First-principles data

LDA run on C14 Mn2Ti finished: enthalpy of formation = -0.3 eV atom⁻¹ [measured: formation enthalpy -86.75 kJ/mol (298 K, drop calorimetry)]
r2SCAN+D4 run on PbTl4Te3 (I4/mcm, tetragonal) finished: enthalpy of formation = -0.4 eV atom⁻¹
BEEF-vdW run on β-FeNaO2 finished: enthalpy of formation = -1.6 eV atom⁻¹ [measured: formation enthalpy -698.3 kJ/mol (orthorhombic, 298 K)]
r2SCANh run on monoclinic GaTe (C2/m, monoclinic) finished: enthalpy of formation = -0.5 eV atom⁻¹ [measured: formation enthalpy -78 kJ/mol, or -0.40421 eV/atom (298 K, calorimetry)]
vdW-DF2 run on monazite LaPO4 finished: enthalpy of formation = -3.2 eV atom⁻¹ [measured: formation enthalpy -1912.5 kJ/mol (monoclinic, 298 K)]
vdW-DF3-opt2 run on GaTi2 (P6_3/mmc, hexagonal) finished: enthalpy of formation = -0.4 eV atom⁻¹ [measured: formation enthalpy -117 kJ/mol (give or take 0.015, by high-temperature direct synthesis calorimetry)]
GGA-PBE run on W3Eu2O12 (C2/c, monoclinic) finished: enthalpy of formation = -2.4 eV atom⁻¹
HSE run on Ti4CdCu3O12 (Im-3, cubic) finished: enthalpy of formation = -2.2 eV atom⁻¹